Computed values

With OFR2, we obtain for gamma′-trinickel aluminide (-1% equibiaxial strain in (001)) a magnetization M of 0.20 μ_B/atom. Measurements on unstrained Ni3Al (Pm-3m) find a net moment of 0.0563 μB/atom (at a low temperature). With PBEsol, we obtain for Mg₈SeTe₇ [Pmm2] (+4.5% [010] uniaxial strain) an electron band mass of 0.18 m₀. With HSE06, we obtain for NbRu₅PtAl₅ [I-4m2] a cell volume per atom of 13.6 A^3/atom. Calculations on L11 silver antimony telluride with r2SCAN yield an average DOS within approximately ±0.2 eV of the Fermi level of 0.214 states/eV per atom, an average vF of 5.682 10⁵ m/s, a G_Hill of 19.54 GPa, a VRH-averaged elastic modulus E of 52.26 GPa, a ΔE (vs. Cmmm phase) of -101.2 meV per atom and a Hill-averaged Poisson ratio of 0.337. With PBEsol, we obtain for TiCuSiP [P4/nmm] a cell volume per atom of 13.3 A^3/atom. Calculations on BaSbO₃ [C2/m] (+1.5% [001] uniaxial strain) with r2SCAN yield an E(ε) − E(0) of 1.667 meV per atom and an applied uniaxial stress (σ > 0 for tension) of 2.482 GPa. Calculations on Na₂ScTiSe₄ [P2/m] with SevenNet-0 (machine-learned potential) yield a ΔHf of -1.39 eV/atom. Calculations on CaAgSb [Pnma] (+1.5% equibiaxial strain in (001)) with optB88-vdW yield an E(ε) − E(0) of 2.828 meV per atom and a ⟨σ∥⟩ (tension positive) of 1.189 GPa.